Simulation summary

CrSrS2 [P4/nmm, no. 129] was studied in PET-OMat-S (machine-learned potential), where its volume per atom equals 22.9 A^3/atom.
Y6NiGe2 [P-62m] was studied in PBEsol+DMFT, where its calculated band gap equals 0.00 eV.
Within PET-MAD-S 1.6 (machine-learned potential), Cu2C2N2SeS [Pm, no. 6] (remark: without LO-TO splitting) is found to have a highest phonon wavenumber at q = 0 (without LO–TO splitting) of 2080 cm⁻¹.
C2H5N3O3 [Cc, no. 9] was studied in r2SCAN+D3(BJ), where its electron effective mass equals 2.24 m₀.
DyCuNiGe2 [I-4m2] was studied in MACE-MPA-0 (machine-learned potential) (remark: without LO-TO splitting), where its highest phonon wavenumber at q = 0 (without LO–TO splitting) equals 228 cm⁻¹.
HgN2 [C2/m, no. 12] (under 0.5 GPa) was studied in PBEsol+SOC, where its calculated E_g^dir equals 0.395 eV.
Within DFT (PBEsol), GaMn5 [Cmmm, no. 65] (under biaxial strain of +1% in the (001) plane, other dimensions fixed) is found to have an average nearest-neighbour interatomic distance of 2.389 Å, a shortest Ga nearest-neighbour distance of 2.523 Å and a first-shell Ga bond distance (max.) of 2.975 Å.
Within MS1, K2N2F [C2/m, no. 12] is found to have a formation enthalpy of -1.13 eV atom⁻¹.
Sc4SSeTe4 [R3m] was studied in rev-vdW-DF2, where its formation enthalpy equals -1.39 eV atom⁻¹.
PbTlIBr2 [Cmc2_1, no. 36] was studied in optPBE-vdW (remark: doubtful), where its directionally averaged hole effective mass (harmonic mean) equals 0.833 m₀.
Within r2SCAN meta-GGA, Ga2CaSiO6 [Cc, no. 9] (remark: doubtful) is found to have a directionally averaged hole effective mass (harmonic mean) of 6.749 m₀.
Within BEEF-vdW, AgLuO2 [P6_3/mmc, no. 194] is found to have a shear modulus (VRH average) of 31.81 GPa, a VRH Young's modulus of 86.58 GPa, an elastic tensor component C11 of 168.1 GPa, an elastic tensor component C12 of 51.07 GPa and an elastic tensor component C13 of 66.10 GPa.
SnGeSi4 [P3m1] was studied in DFT-LDA, where its volume per atom equals 21.9 A^3/atom.
YSeO3F [P-1] was studied in HSE06 hybrid DFT, where its calculated band gap equals 5.53 eV.
Cu7Co [Fm-3m, no. 225] was studied in DFT (PBEsol) (remark: not the ground state), where its formation enthalpy equals 0.09 eV atom⁻¹.
Within DFT-LDA, Ag3Co3W2 [Amm2, no. 38] ([100]–[001] shear strain: +2.25%) is found to have a calculated band gap of 0.00 eV.
carbon monoxide [Fm-3m, no. 225] was studied in DFT-LDA, where its shear modulus (VRH average) equals 112.5 GPa, its VRH Young's modulus equals 285.2 GPa, its relative total energy (P213 phase taken as zero) equals 2346 meV/atom, its Poisson's ratio (Hill) equals 0.268, its longitudinal sound velocity v_l (polycrystalline) equals 10.54 km/s and its transverse wave speed c_T in a polycrystalline solid equals 5.935 km/s.
GdAlH6 [R-3m] was studied in SevenNet-l3i5 (machine-learned potential) (remark: without LO-TO splitting), where its highest phonon wavenumber at q = 0 (without LO–TO splitting) equals 1672 cm⁻¹.
Within optPBE-vdW, MoBaSe3 [P6_3/mmc, no. 194] is found to have a net magnetization of 0.26 μB per atom.
Within PET-OMat-S (machine-learned potential), Al3AgIrCo [I4/mmm, no. 139] is found to have a bulk modulus K of 140 GPa.
C6H8O4 [P1] (+2.4% biaxial strain in the (010) plane) was studied in PET-OMAD-S+D3(BJ) (machine-learned potential), where its volume per atom equals 8.7 A^3/atom. Experimentally, unstrained C6H8O4 (P1) has a volume of 9.21 Å³/atom (293 K, diffraction).
Within PET-OMat-S (machine-learned potential), Ni2AgRu4 [Imm2] is found to have a shear modulus (VRH average) of 102.0 GPa, a VRH Young's modulus of 261.8 GPa, a Poisson's ratio (Hill) of 0.283, a longitudinal sound velocity v_l (polycrystalline) of 5.540 km/s, a transverse wave speed c_T in a polycrystalline solid of 3.046 km/s and a θ_D from the mean sound velocity of 423.6 K.
Within GAM, Ru3Ge [Fm-3m, no. 225] is found to have a lowest q = 0 optical phonon frequency ν_opt (minus sign if imaginary) of 197.0 cm⁻¹.
LaScOTe2 [P4/nmm] was studied in TASK, where its strong optical absorption onset E_onset at 10 μm⁻¹ equals 2.118 eV, its reflectance at 589 nm equals 29.15 %, its n(589 nm) equals 3.279, its Im(ñ) at 589 nm equals 0.449, its n(193 nm) equals 1.873 and its Im(ñ) at 193 nm equals 1.323.